Crystal, Space group, System, measured, Functional, Remark, Calculated band gap [eV]
NiSi₄Zr, No. 166, -, -, HSE12s, -, 0.0
MgZn2O3, I4/mmm, +1.6% biaxial strain in the (001) plane, "MgZn2O3 (alloy, P63mc): band gap = 3.99 eV (film, optical transmission)", B1WC, -, 3.0
Cu₂MnOSe₃Sn, No. 8, -, -, HSE06, doubtful, 0.6
Al₂As₅B₂Ga, No. 44, -, -, HSE12, -, 1.4
In2O3, R-3, +2.25% shear strain between [11-20] and [1-100], unstrained In2O3 (Ia-3): band gap = 2.8 eV (indirect), evGW0@PBEsol, -, 2.5
Sr2AsI, R-3m, "+3% uniaxial strain along [1-100], other dimensions held", -, GW (G0W0@r²SCAN), -, 2.7
ScGaAlN3, I4mm, "+4.5% biaxial strain in the (110) plane, other dimensions held", -, HSE06, -, 2.1
Ag₂CaP₂Sr, No. 164, -, -, r²SCAN0, -, 1.7